Simulation summary

When a neutral tin vacancy defect in tin monoxide (Pmn21, #31) (under +2.4% of biaxial strain in the (010) plane, 32-atom cell, Sn-rich) is calculated with rVV10, the defect formation energy is 3.52 eV.
We ran PBE on spinel CdIn2O4 (Fd-3m) and found that its shear modulus (Hill average) is 44.53 GPa, its Young's modulus (Hill average) is 119.5 GPa, its elastic constant C11 is 164.7 GPa, its elastic constant C12 is 106.6 GPa and its elastic constant C44 is 59.33 GPa.
We ran PBE+U on Cu2MgO4Zn (Pmmm, #47) and found that its density of states within about 0.4 eV of the Fermi level is 0.340 states/eV per atom.
We ran PBEsol on the (010) surface of AlNbO4 (Pbcn) (5.6 Å film) and found that its ionization potential is 7.45 eV.
When AsNbPTa (Imm2, #44) is calculated with LDA, the density of states within about 0.2 eV of the Fermi level is 0.179 states/eV per atom.
When zirconium nitride (P63/mmc, #194) is calculated with PET-OMAD-S (machine-learned potential), the energy of formation is -1.94 eV per atom. When ZrN (Fm-3m) is measured, the formation enthalpy is -1.894 eV/atom (298 K).
When the (001) facet of B1 magnesium oxide (8.5 Å film) is calculated with LDA, the electron affinity is 1.34 eV. As measured, MgO (Fm-3m) has an electron affinity of 1 eV.
We ran PBE on the (100) facet of rutile germanium dioxide (P42/mnm, #136) (11.1 Å film) and found that its computed smallest direct gap is 1.557 eV. In the lab, bulk GeO2 (rutile, P42/mnm) shows a band gap of 4.68 eV (10 K, optical absorption).
We ran Stillinger-Weber (force field) on the (11-20) surface of Zn5Se2Te3 (R3m) (8.5 Å film) and found that its surface energy is 0.76 J/m².
We ran PBE+D3(BJ) on a two-dimensional (2D) nanosheet of Cl3Li2Mo6P3 (Pm, #6) (2 layers) (remark: doubtful) and found that its work function is 4.30 eV.
When cubic boron arsenide is calculated with HSE06, the computed widest gap near the Fermi level is 1.968 eV and the computed gap between filled and empty levels is 1.968 eV. As measured, it has a band gap of 1.82 eV (zincblende).
We ran PET-OMAD-S (machine-learned potential) on a neutral rhodium vacancy defect in MoRh3Zr2 (R-3m, #166) (24-atom cell, from the pure elements) and found that its defect formation energy is 2.68 eV.
When a neutral aluminum vacancy defect (next to 1 Al and 3 S) in Al2SSe (P-6m2, #187) (under +1.5% of biaxial strain in the (0001) plane (on the ordered crystal's own axes), 32-atom cell) is calculated with HSEsol (remark: doubtful), the computed widest gap near the Fermi level is 1.187 eV and the net spin moment of the cell is 1 μB.
We ran HSE06+D3(BJ) on antimony sulfobromide (Pnma, #62) and found that its computed widest gap near the Fermi level is 2.304 eV and its computed gap between filled and empty levels is 2.304 eV. When it is measured, the optical gap is 2.2 eV (approximate, light absorption).
We ran PET-OMat-S (machine-learned potential) on Al2GaLi3O6 (C2/m, #12) and found that its volume is 8.6 Å³ per atom.
When a sheet of SnGeSe2 (Pmc21) (1 layer) is calculated with GLLB-SC, the computed band gap is 1.81 eV.
We ran PBE on substitutional gold on the palladium site in GeIrPd (P4/nmm, #129) (1 in 8) and found that its substitution energy is 0.38 eV.
We ran PBEsol on the (110) facet of AlInN2 (I-42d, #122) (10.0 Å film) and found that its ionization potential is 5.37 eV.
When Cd4S4SeZn (Cm, #8) is calculated with PBE, the volume is 25.7 Å³ per atom.
We ran PBEsol on NbO5Ta (Pmc21, #26) and found that its volume is 12.3 Å³ per atom.
We ran MACE-MPA-0+D3(BJ) (machine-learned potential) on AgBiS2 (R-3m) and found that its volume is 21.7 Å³ per atom. Experimentally, AgBiS2 (P-3m1) has a volume of 22.79 Å³/atom (diffraction).
We ran PBEsol on L10 FeNi and found that its volume is 10.8 Å³ per atom. In experiments on it, the volume is 11.49 Å³/atom (diffraction).
When AlInN4Sc2 (Pmmm, #47) is calculated with PBEsol0, the computed band gap is 2.63 eV.
We ran revPBE on Mo2Nb2W (C2/m, #12) and found that its density of states within about 0.2 eV of the Fermi level is 0.533 states/eV per atom.